formula, symmetry, system, functional, remark, ω_max(Γ) [cm^-1], observed
CaCdO2, "P4/mmm, No. 123", under biaxial strain of +3.6% in the (001) plane, PBE, without LO-TO splitting, 410, -
ScBiO3, R32, -, SevenNet-l3i5 (machine-learned potential), without LO-TO splitting, 536, -
Ba2TiSnO6, Fm-3m, "+2.4% biaxial strain in the (001) plane, other dimensions held", rigid-ion Morse (force field), without LO-TO splitting, 739, -
Sb2Te3, "R-3m, No. 166", "ε_biax = -1.5% in the (0001) plane, all other strains zero", CHGNet 0.3.0+D3(BJ) (machine-learned potential), without LO-TO splitting, 143, "unstrained Sb2Te3 (rhombohedral, R-3m): highest zone-centre phonon 165 cm⁻¹ (Raman spectroscopy)"